In the lab, ZrSiO4 (I41/amd) shows a volume of 10.90 Å³/atom (diffraction). SevenNet-l3i5 (machine-learned potential) gives ZrSiO₄ (No. 216) a volume per atom of 24.1 A^3/atom. WC predicts that SrAgZnGa (No. 160) has a lowest optical-branch frequency at the BZ center (negative for an imaginary mode) of 59.42 cm^-1. HSE06 gives ZrNiCuZn (No. 216) (in the TiNiCuZn lattice) a net spin moment of 0.10 μB per atom. r2SCAN+D3(BJ)-ATM gives BaSrLa4Cd2O10 (I422) a formation energy per atom of -2.93 eV per atom. In the lab, OsB2 (orthorhombic, Pmmn) at ambient pressure shows an electron–phonon coupling constant of 0.41 (ceramic, by McMillan's formula, heat capacity and Tc). r2SCAN predicts that RuB2-type OsB₂ (at 6 GPa) has an electron-phonon coupling constant λ of 0.473 and a mean free path l_e of conduction electrons at 300 K of 7.172 nm. PET-OMAD-S+D3(BJ) (machine-learned potential) predicts that GaAl₂P₃ (No. 156) (ε_[0001] = -1.6%, uniaxial) has a volume per atom of 19.7 A^3/atom. r2SCAN gives BaMg₂Au (No. 63) a formation energy per atom of -0.48 eV per atom. rVV10 gives LuScTe2BrCl (Pmm2) (-3% biaxial strain in the (001) plane) a lowest optical-branch frequency at the BZ center (negative for an imaginary mode) of 38.57 cm^-1.